DFT results

## monoclinic Ta2PdS6 [No. 12], neutral antisite Pd on the S sublattice (site 3 of 3), 27-atom supercell, elemental reference states
SevenNet-l3i5 (machine-learned potential) results
remark: doubtful: it includes the strain energy of another functional's geometry
energy of formation: 1.34 eV

## MgZnO2 [R-3m], neutral Mg-on-Zn antisite, under +2.4% of biaxial strain in the (0001) plane ({111} on the underlying cubic axes), 28-atom cell, from the pure elements
PBE+D3(BJ) results
remark: doubtful: it includes the strain energy of another functional's geometry
energy of formation: -2.93 eV

## TiCo2Mn [Fm-3m], neutral Ti-on-Mn antisite, 32-atom cell, from the pure elements
LDA results
energy of formation: -0.89 eV

## Ti2AlSi3 [Amm2], (010) surface, 7.2 Å film
PBE results
remark: doubtful: it includes the strain energy of another functional's geometry
surface energy γ: 2.08 J/m²

## cubic MnFePdSi [No. 216], (110) surface, t_film = 8.2 Å
RPBE results
net magnetic moment μ: 1.24 μB per atom

## MgCd2Zn3O6, (10-10) film, about 10 Å thick ({11-20} on the underlying hexagonal axes), with Hg for the outermost Cd
PBE results
ionisation energy: 6.02 eV

## orthorhombic ordered Hf0.75Zr0.25N [No. 44], (100) surface, t_film = 7.9 Å
PBE results
electron work function: 3.97 eV

## monoclinic ordered Hf0.5Zr0.5H2 [No. 12]
PET-MAD-S 1.6 (machine-learned potential) results
remark: doubtful: it relaxed to a cell whose proportions differ from the given one's by over 8%
lowest optical phonon frequency at Γ (imaginary shown as negative): 125.9 cm-1

## LaGdH6 [R-3m], neutral Gd vacancy, 32-atom cell
PBE results
remark: doubtful
density of states N(E) averaged over approximately EF ± 0.4 eV: 0.115 states/eV per atom
spin polarization near EF: 9.19 %

## trigonal ordered W0.75Mo0.25Se1.5Te0.5 [No. 156], neutral antisite Se on the Te sublattice (site 1 of 2), 36-site supercell
PBE+D3(BJ) results
average nearest-neighbor outward relaxation at the defect site: -0.042 Å
displacement d_max of the most displaced host atom: 0.043 Å

## orthorhombic Zr3ScB2C4 [No. 38]
PBEsol results
mean atomic volume: 11.7 Å³/atom

## rhombohedral Co6Cu [No. 166]
PBEsol results
mean atomic volume: 10.5 Å³/atom

## tetragonal VAu4 [No. 87], (110) surface, t_film = 9.0 Å
PBEsol results
mean NN distance: 2.761 Å
z_max − z_min of the slab's atomic positions: 7.976 Å
min. internuclear distance: 2.714 Å

## tetragonal FePt2Hg [No. 123], neutral missing Hg atom, 32-site supercell
PBE results
average nearest-neighbor outward relaxation at the defect site: -0.097 Å
displacement d_max of the most displaced host atom: 0.317 Å

## TaWS4 [Pmma], sheet, 1 layer
optB88-vdW results
density of states N(E) averaged over approximately EF ± 0.2 eV: 0.426 states/eV per atom

## rhombohedral germanium monosulfide (GeS) [No. 160]
PBEsol results
theoretical smallest direct gap: 0.243 eV
experiment: GeS (Pnma): smallest direct gap = 1.7 eV (single crystal, 20 K, photoreflectance)

## GaAlNP [P3m1], neutral Cu interstitial, 36-atom cell, from the pure elements
PBE results
energy of formation: 1.78 eV

## L11 PtCu, (10-10) surface, t_film = 5.4 Å
BLYP results
electron work function: 4.79 eV

## rhombohedral ordered PbS0.5Se0.5 [No. 166], (11-20) surface, t_film = 8.5 Å
PBEsol results
conduction band minimum below the vacuum level: 3.52 eV

## orthorhombic ordered Rb0.5K0.5CuO2 [No. 38], (010) surface, t_film = 4.7 Å
PW91 results
conduction band minimum below the vacuum level: 2.15 eV

## cuprite-type Ag2O [Pn-3m], neutral O vacancy, 48-atom cell, O-rich
LDA results
energy of formation: 0.77 eV

## trigonal Hf2TiCN2 [No. 156]
PBEsol results
incompressibility: 269 GPa

## tetragonal Ni2TlSe2 [No. 139]
PBE results
mean atomic volume: 21.0 Å³/atom
experiment: volume = 20.28 Å³/atom (diffraction)

## rhombohedral Ti4PdPt3SnSi3 [No. 160]
rVV10 results
remark: doubtful: it includes the strain energy of another functional's geometry
heat of formation: -0.72 eV per atom